First-principles data

crystal & symmetry & method & mean atomic volume [Å³/atom] & experimental value \\
\hline
orthorhombic K2ZrAs2 & Ibam & r2SCAN+rVV10 & 33.7 & - \\
tetragonal SrFeZnP & P4/nmm & r2SCAN+rVV10 & 20.4 & - \\
NpAuGa & P63/mmc & DFT-r2SCAN & 21.8 & - \\
monoclinic Na4FeO3 & P2_1/c & r2SCAN+U & 14.6 & Na4FeO3 (Cc): volume 14.99 Å³/atom (diffraction) \\
Mg6RhAu3 & P21/m & DFT-r2SCAN & 17.5 & - \\
triclinic Li4CrNbTe2O12 & P1 & DFT-r2SCAN & 10.0 & - \\
hexagonal CaRu2Zn3 & P6/mmm & DFT-r2SCAN & 16.6 & - \\
tetragonal Ba2Ag4Ga3Al & P-4m2 & DFT-r2SCAN & 23.5 & - \\
tetragonal ScPt9Al2 & P4/mmm & DFT-r2SCAN & 15.1 & - \\
monoclinic FePd6Au3 & P2_1/m & DFT-r2SCAN & 15.5 & - \\
cubic NbCrMnGa & F-43m & DFT-r2SCAN & 13.8 & - \\
rhombohedral Na3NpSb3Se8 & R-3m & r2SCAN+rVV10 & 27.1 & - \\
monoclinic Na2MnScSe4 & P2/m & DFT-r2SCAN & 22.2 & - \\
K2Na(O2)2 & Ibam & DFT-r2SCAN & 15.0 & - \\
trigonal La3AsTe2 & P-3m1 & r2SCAN+rVV10 & 32.2 & - \\
tetragonal VCoNi2 & I-4m2 & DFT-r2SCAN & 11.0 & - \\